In the lab, FeWO4 (P2/c) shows a = 4.742, b = 5.722, c = 4.971 Å (synchrotron powder XRD, on the paper's own axes). ferberite (FeWO4) (P2/c) was studied in rVV10, where its lattice constant a equals 4.707 Å, its b-axis length equals 5.749 Å, its c lattice constant equals 5.008 Å and its unit-cell angle β equals 89.26 degrees.